First-principles data

GGA-PBE run on HfSiC2 [P3m1, #156] finished: volume = 13.3 Å³ per atom
MACE-MPA-0 (machine-learned potential) run on NbHfC2 [P4/mmm, #123] finished: lowest optical phonon at the zone centre (negative if imaginary) = 158.2 cm⁻¹
GGA-PBE run on VCr2N3 [R32], on the lattice of VW2N3 finished: net moment = 0.26 μB per atom
PBE+D3 run on SrPbAsBr [Pmm2] finished: computed smallest direct gap = 1.096 eV
r²SCAN run on K2ClBr [Cm, #8] finished: computed band gap = 5.26 eV
GGA-PBEsol run on rock-salt CaSe [Fm-3m], +3.38% shear strain between [001] and [110] (remark: without LO-TO splitting) finished: top optical phonon = 184 cm⁻¹ [expt.: unstrained CaSe (Fm-3m): highest zone-centre phonon = 168 cm⁻¹ (single crystal, infrared reflection)]
MACE-MPA-0 (machine-learned potential) run on Hf2CN [R-3m, #166] finished: volume = 12.1 Å³ per atom
GGA-PBE run on AuCa2N [Fm-3m, #225], at p = 5 GPa (remark: doubtful: the gap is so narrow that the bands may be inverted) finished: hole mass (harmonic mean over directions) = 0.221 m_e
HSE06+D3(BJ) run on CdSiCl6, two-dimensional crystal finished: computed band gap = 5.18 eV
GGA-PBE run on β-molybdenum digermanide [I4/mmm, #139], biaxially strained by +0.5% in the (001) plane (remark: without LO-TO splitting) finished: top optical phonon = 257 cm⁻¹
PET-OMAD-S (machine-learned potential) run on MgS2 [P63/mmc, #194] finished: volume = 20.2 Å³ per atom
PBE0 run on Ga4TeSeS2 [P3m1, #156], biaxially strained by -1% in the (0001) plane finished: computed band gap = 1.75 eV
Stillinger-Weber (force field) run on Cd4SSeTe2 [R3m, #160] finished: volume = 29.9 Å³ per atom
LDA run on mitrofanovite Pt3Te4 [R-3m], +3% biaxial strain in the (0001) plane finished: density of states within about 0.2 eV of the Fermi level = 0.359 states/eV per atom
GGA-PBE run on Na2CO3 [C2/m], +3% biaxial strain in the (010) plane, other dimensions held finished: energy relative to the unstrained cell = 4.747 meV/atom, mean in-plane stress, positive in tension = 2.282 GPa
GFN1-xTB (tight binding) run on Ge3Si5 [Cmm2, #35], at p = 6 GPa finished: lowest optical phonon at the zone centre (negative if imaginary) = 49.87 cm⁻¹